Calculated properties

orthorhombic CsPbClI<sub>2</sub> [Pmmm]
functional: DFT-PBE
directionally averaged hole effective mass (harmonic mean): 0.539 m_e
Hill shear modulus: 4.14 GPa
VRH-averaged elastic modulus E: 11.36 GPa
VRH Poisson's ratio: 0.372
longitudinal wave velocity of the polycrystalline aggregate: 2.109 km s⁻¹

tetragonal Fe<sub>3</sub>Co<sub>3</sub>Ga<sub>2</sub>C [P4mm], 1.5 GPa
functional: PET-OMat-S (machine-learned potential)
mean atomic volume: 11.0 Å3/atom

tetragonal CaCdF<sub>4</sub> [P4/mmm], under biaxial strain of +1.6% in the (100) plane, other dimensions fixed
functional: DFT (LDA)
theoretical min. direct gap: 4.082 eV

monoclinic Cd<sub>2</sub>SeTe [Cm], under biaxial strain of +2% in the (001) plane, other dimensions fixed
functional: HSE06@PBE
theoretical min. direct gap: 1.061 eV

tetragonal K<sub>2</sub>TaSbO<sub>6</sub> [P4/mmm], uniaxial [110] strain of +2%
functional: rSCAN
effective mass of electrons: 0.25 m_e

monoclinic SrBeS<sub>4</sub> [P2<sub>1</sub>/c]
functional: DFT-PBE
mean atomic volume: 23.3 Å3/atom

orthorhombic Pb<sub>3</sub>SnO<sub>4</sub> [Imma]
functional: rev-vdW-DF2
mean atomic volume: 19.9 Å3/atom

alpha-quartz SiO<sub>2</sub> [P3<sub>1</sub>21], -1% (0001) biaxial strain
functional: DFT-PBEsol
mean atomic volume: 12.6 Å3/atom
measured: unstrained SiO2 (P3121): volume = 12.58 Å³/atom (diffraction)

rhombohedral HfTa<sub>3</sub>O<sub>8</sub> [R-3]
functional: DFT-PBE
mean density of states in a window of roughly ±0.4 eV centred on E<sub>F</sub>: 0.654 states/eV per atom

trigonal CoCu [P3m1], +0.75% (0001) biaxial strain
functional: DFT-PBE
mean atomic volume: 11.5 Å3/atom

CoCuAl2 [P4/mmm]
functional: WC
mean atomic volume: 12.2 Å3/atom

wurtzite ZnO [P63mc], -0.5% uniaxial strain along [11-20]
functional: DFT-PBEsol
lowest zone-centre optic mode frequency (negative when imaginary): 93.98 cm-1

monoclinic Sb<sub>4</sub>S<sub>4</sub>BrI<sub>3</sub> [Pm]
functional: PET-OMat-S+D3(BJ) (machine-learned potential)
mean atomic volume: 28.2 Å3/atom

trigonal WVN<sub>2</sub> [P-3m1]
functional: SevenNet-0 (machine-learned potential)
elastic modulus C<sub>44</sub>: 119.0 GPa

rhombohedral Li<sub>16</sub>Nb<sub>2</sub>N<sub>8</sub>O [R-3], -1.6% (0001) biaxial strain
functional: DFT-PBE
a-axis lattice constant: 5.879 angstrom
c-axis length: 25.81 angstrom
density ρ: 2.740 g/cm3
average nearest-neighbor distance: 2.000 angstrom
minimum first-shell coordination distance d<sub>min</sub> of O: 2.011 angstrom
longest O–neighbour distance in the first coordination sphere: 2.012 angstrom
measured: unstrained Li16Nb2N8O (R-3): a = 5.984 Å (single crystal, single-crystal diffraction)

monoclinic GeCSi<sub>6</sub> [Cm]
functional: DFT-r2SCAN
E<sub>form</sub>: 0.18 eV/atom

orthorhombic MgZn<sub>2</sub>O<sub>3</sub> [Cmc2<sub>1</sub>], +3% (001) biaxial strain
functional: DFT-PBE
energy difference ΔE with respect to the unstrained lattice: 12.98 meV/atom
mean biaxial stress (tension positive): 5.435 GPa

trigonal Ba<sub>2</sub>SrTi<sub>3</sub>O<sub>9</sub> [P-3m1]
functional: MACE-MPA-0 (machine-learned potential)
bulk elastic modulus: 173 GPa

defect chalcopyrite HgGa<sub>2</sub>Se<sub>4</sub>
functional: DFT-PBEsol
mean atomic volume: 25.5 Å3/atom

C40 CrSi<sub>2</sub>
functional: DFT-HSE06
theoretical E<sub>gap</sub>: 1.23 eV
measured: band gap = 0.3 eV (300 K)

VNbO4 [Cmmm], no spin
functional: DFT-PBEsol
mean density of states in a window of roughly ±0.4 eV centred on E<sub>F</sub>: 0.750 states/eV per atom
energy relative to the ferromagnetically initialized configuration: 213.3 meV per V atom

orthorhombic TiTaSiGe [Pmm2]
functional: PET-OMAD-S (machine-learned potential)
E<sub>form</sub>: -0.42 eV/atom

monoclinic PbSi<sub>2</sub>Ge<sub>3</sub> [Cm], +0.75% (100) biaxial strain
functional: MACE-MPA-0 (machine-learned potential)
energy difference ΔE with respect to the unstrained lattice: 0.621 meV/atom
mean biaxial stress (tension positive): 0.527 GPa

wurtzite AlSb [P6<sub>3</sub>mc], +1.5% [11-20]/[0001] shear strain
functional: mBJ
theoretical min. direct gap: 1.547 eV
measured: unstrained AlSb (phase not stated): smallest direct gap = 2.3 eV (298 K, at zone centre)